Calculated properties

[PBEsol] trigonal Cd2HgSeTe2 (P3m1), arsenic-for-selenium substitution, on 1 of 4 sublattice sites: substitution energy E_sub = 1.61 eV
[PBEsol] tetragonal Li3Cl2I (I4/mmm), (100) surface plane, 5.8 Å thick layer (remark: doubtful: the cell's symmetry or starting geometry may have kept it from a lower structure): surface energy σ = 0.27 J/m^2
[PBEsol] orthorhombic intermetallic EuPtGa3 (Fmm2): density of states within about 0.4 eV of the Fermi energy = 1.060 states/eV per atom, spin polarization ratio near the Fermi energy = 60.13 %, largest atomic spin magnetic moment = 6.671 μB
[PET-OMat-S (machine-learned potential)] rock-salt ScSb (Fm-3m): volume per atom = 25.6 Å³/atom [experiment: volume 25.05 Å³/atom (diffraction)]
[MACE-MPA-0 (machine-learned potential)] orthorhombic intermetallic ZrNbZn2 (Amm2): volume per atom = 17.5 Å³/atom
[WC] hexagonal diamond (carbon): volume per atom = 5.8 Å³/atom [experiment: volume 5.56 Å³/atom (diffraction)]
[PBEsol] Na2TaNbO6 (R3), Pb substituting for Na (site 2 of 2), 1 in 6 (remark: doubtful): net spin magnetisation per cell = 0.005 μB, largest atomic spin magnetic moment = 0.002 μB
[LDA] orthorhombic barium iron selenide BaFe2Se3 (Cmcm), neutral vacancy on the barium sublattice, 24-atom host supercell, chemical potentials taken from the elemental phases: E_form = 3.97 eV
[PBE] orthorhombic gallium aluminum bismuth arsenide Ga2Al2BiAs3 (Fmm2) (remark: doubtful: it includes the strain energy of another functional's geometry): E_mix (ref. GaAlBi2 and GaAlAs2, both P-4m2) = 35.94 meV per atom
[optB86b-vdW] orthorhombic Nb2CN (Imm2): density of states within about 0.2 eV of the Fermi energy = 0.529 states/eV per atom, mean Fermi velocity ⟨v_F⟩ = 3.340 10⁵ m/s
[PBEsol] tetragonal TiBrCl (P4/nmm), neutral vacancy on the titanium sublattice, 24-atom simulation cell: calculated max. energy gap near E_F = 0.529 eV, calculated energy separation between the highest filled and lowest empty states = 0.000 eV
[PBEsol] orthorhombic GaAl2P2As (Imm2): volume per atom = 21.1 Å³/atom
[PET-OMAD-S+D3(BJ) (machine-learned potential)] monoclinic cesium silver sulfide CsAg3S2 (C2/m), (100) surface plane, 14.6 Å thick layer: surface energy σ = 0.91 J/m^2
[PET-MAD-S 1.6 (machine-learned potential)] CaF2-type nickel disilicide: volume per atom = 12.9 Å³/atom [experiment: volume 13.17 Å³/atom (diffraction)]
[rev-vdW-DF2] MoSn2S6 (C2/m): mean layer spacing = 5.636 angstrom
[PBEsol] rhombohedral ordered MgS0.5Se0.5 (R-3m), nitrogen-for-sulfur substitution, on 1 of 8 sublattice sites: a = 3.700 angstrom, lattice parameter c = 36.92 angstrom, average distance from the dopant site to its 6 nearest neighbors = 2.252 angstrom, change in average atomic volume = -2.781 %
[PBE] tetragonal ordered Ge0.5Si0.5O2 (P-421m), (100) surface plane, 8.7 Å thick layer: mean distance to the closest neighbouring atom = 1.776 angstrom, distance between the top and bottom atomic planes of the slab = 8.429 angstrom, minimum distance between any two atoms = 1.713 angstrom
[LDA] sinoite (disilicon dinitride oxide), (010) surface plane, 5.5 Å thick layer: ionization potential = 6.65 eV
[PBE] orthorhombic silver bismuth sulfide AgBiS (Pnma), (010) surface plane, 6.6 Å thick layer: surface energy σ = 0.18 J/m^2
[r2SCAN] rhombohedral ordered RuGe0.25Si0.75 (R3), neutral antisite ruthenium on the germanium sublattice, 32-atom simulation cell: mean radial displacement of the defect's first coordination shell (positive outward) = -0.030 angstrom, maximum displacement of a host atom from its unrelaxed position = 0.238 angstrom
[PBEsol] anticotunnite dicesium selenide, (001) surface plane, 5.3 Å thick layer: surface energy σ = 0.12 J/m^2
[MACE-MPA-0 (machine-learned potential)] orthorhombic titanium niobium germanide TiNbGe4 (F222): bulk modulus B_0 = 156 GPa
[SCAN] hexagonal La3CuGeSe7 (P63), arsenic-for-selenium substitution (site 1 of 3), on 1 of 14 sublattice sites (remark: doubtful: it includes the strain energy of another functional's geometry): substitution energy E_sub = 2.28 eV
[PBE] orthorhombic cobalt nickel germanide CoNiGe2 (Pmc21), (010) surface plane, 17.9 Å thick layer: density of states within about 0.2 eV of the Fermi energy = 0.385 states/eV per atom